First-principles data

Formula & Symmetry & System & Theory & Result & experiment \\
\hline
Au₃CuSn₄ & P-3m1 & +2% biaxial strain parallel to (0001), zero out-of-plane strain & PET-OMat-S (machine-learned potential) & E(ε) − E(0) 8.570 meV atom⁻¹; average in-plane normal stress (+ tensile, − compressive) 2.867 GPa & - \\
8H-SiC & P6₃mc & +3% biaxial strain parallel to (0001), zero out-of-plane strain & DFT (PBEsol) & computed bandgap energy 1.5 eV & unstrained SiC (8-layer polytype, P63mc): band gap 2.8 eV (optical) \\
magnesite (MgCO3) & R-3c & - & MACE-MPA-0 (machine-learned potential) & cell volume per atom 10 Å^3/atom & volume 9.31 Å³/atom (297 K, diffraction) \\
BeCd3Se2Te2 & P3m1 & - & AM05 & hole eff. mass (directional harmonic avg.) 0.229 m_0 & - \\